DFT results

| Crystal | Symmetry | System | Method | Remark | Calculated E_gap [eV] | expt. |
|---|---|---|---|---|---|---|
| PbZnSSe | P6̄m2 | - | rev-vdW-DF2 | - | 0.8 | - |
| Hf₂ZrGe₃N₈ | P1 | - | HSE06@PBE | - | 3.4 | - |
| PbGeCTe | P3m1 | lattice fixed to that of PbGeCSe | rev-vdW-DF2 | - | 0.0 | - |
| AlBP₂ | P6̄m2 | - | PBE+D3(BJ) | - | 0.7 | - |
| OsRu₃Sb₈ | C2/m | - | PBEsol | doubtful: the gap is so narrow that the bands may be crossed or inverted | 0.0 | - |
| CeMoSi | P4/nmm | - | r2SCAN+rVV10 | - | 0.0 | - |
| NiPS3 | C2/m | +5.4% shear strain between [010] and [001] | optB88-vdW | - | 0.4 | NiPS3 (C2/m): optical gap 1.8 eV (roughly, the onset of absorption above weak d–d peaks, between 10 and 400 K, by spectroscopic ellipsometry, on a single crystal) |
| NbO₂ | P4₂/mnm | lattice fixed to that of VO₂ | revPBE | - | 0.0 | unstrained NbO2 (I41/a): band gap 0.88 eV |
| SrCaFe₂O₆ | P4/mmm | - | LAK | - | 0.0 | - |
| Pb₂HgZnS₄ | Cm | lattice fixed to that of Cd₂HgZnS₄ | r2SCAN+rVV10 | - | 0.8 | - |
| BaCaGa₄O₈ | Imm2 | -1% biaxial strain parallel to (001) | PBE+D3 | - | 3.2 | - |
| ZrWSe₂Te₂ | P3m1 | - | HSE06 | - | 0.0 | - |
| ZrSi2-type HfGe₂ | - | +1% biaxial (001) strain at constant perpendicular cell length | LAK | - | 0.0 | unstrained HfGe2 (Cmcm): band gap 0 eV (a metal, no gap) |
| θ-Ni₂Si | - | pressure: 6 GPa | r2SCAN+rVV10 | - | 0.0 | Ni2Si (Pnma) at ambient pressure: band gap 0 eV (metallic, no gap) |
| AlPb₂NbO₆ | I4mm | Amm2 ordered phase, 100% dissimilar pairs | HSE06 | - | 3.7 | - |
| SnO₂ | P3₂21 | - | HSE06 | - | 3.4 | SnO2 (phase not stated): band gap 3.6 eV (macroscopic bulk) |